Simulation summary

According to HSE06, HoAs2O4Cl [P4/mmm] has a largest local magnetic moment (spin contribution) of 3.951 Bohr magnetons.

At the r2SCANh level, orthorhombic Cd3MnS3Se [Amm2, No. 38] shows a largest local magnetic moment (spin contribution) of 4.453 Bohr magnetons and a median optical transition energy E_med of 6.702 eV.

According to PBEsol+SOC, trigonal Ba2Al3FeO8 [P3, No. 143] has a largest local magnetic moment (spin contribution) of 3.836 Bohr magnetons and a max. abs. orbital moment on a single atom of 0.015 Bohr magnetons.

At the DD-r2SCANH level, trigonal KCrS2O8 [P-3, No. 147] shows a largest local magnetic moment (spin contribution) of 2.883 Bohr magnetons.

At the LAK level, orthorhombic K2MnS2 [Ibam, No. 72] (+1.5% uniaxial strain along [100]) shows a largest local magnetic moment (spin contribution) of 4.367 Bohr magnetons. As measured, unstrained K2MnS2 (orthorhombic K2MnS2 type, Ibam) has an ordered moment of 2.279 μB (single crystal, for Mn, 4 K, single-crystal neutron diffraction).

According to HSE06, ilmenite NiTiO3 [R-3] (remark: not the ground state) has a largest local magnetic moment (spin contribution) of 1.733 Bohr magnetons. As measured, NiTiO3 (R-3) has an ordered moment of 2.25 μB (ilmenite, for Ni).

According to r2SCAN, monoclinic Mn6S3SeTe2 [Cm, No. 8] has a largest local magnetic moment (spin contribution) of 4.496 Bohr magnetons.

At the PBEsol+U level, trigonal CuCoRhF6 [P312, No. 149] shows a largest local magnetic moment (spin contribution) of 2.714 Bohr magnetons.

According to PBEsol, monoclinic Sr2CuN2O8 [C2/m, No. 12] has a largest local magnetic moment (spin contribution) of 0.539 Bohr magnetons and a median optical transition energy E_med of 8.649 eV.

According to HSE06+D3(BJ), triclinic C10H24Cu2N4O8 [P-1, No. 2] (at 2 GPa) (remark: not the ground state) has a largest local magnetic moment (spin contribution) of 0.688 Bohr magnetons.

At the PBE0 level, monoclinic Mg2Mn2S3Te [Cm, No. 8] (spins parallel) shows a largest local magnetic moment (spin contribution) of 4.517 Bohr magnetons.

At the optB88-vdW+U level, orthorhombic C6H15Cl3CuN2O [Pna2_1, No. 33] shows a largest local magnetic moment (spin contribution) of 0.604 Bohr magnetons.

At the HSE06 level, tetragonal Ba3Tb2O5Cl2 [I4/mmm, No. 139] (+2.4% biaxial strain in the (110) plane, other dimensions held) shows a largest local magnetic moment (spin contribution) of 5.861 Bohr magnetons.

According to r2SCAN+D3(BJ)-ATM, C4H12Br2CuN20 [P4nc] (on the lattice of C4H12Cl2CuN20) has a largest local magnetic moment (spin contribution) of 0.692 Bohr magnetons.

At the r2SCANh level, Ni2SiO4 spinel (-1.5% uniaxial strain along [111], other dimensions held) shows a largest local magnetic moment (spin contribution) of 1.701 Bohr magnetons. Experimentally, Ni2SiO4 (Pnma) has an ordered moment of 2.08 μB (for Ni, the larger of two sites' moments, at 2 K, by neutron diffraction, on a powder).

According to TM, trigonal Rb3ErV2O8 [P-3m1, No. 164] (+1.2% biaxial strain in the (11-20) plane) (remark: not the ground state) has a largest local magnetic moment (spin contribution) of 2.939 Bohr magnetons.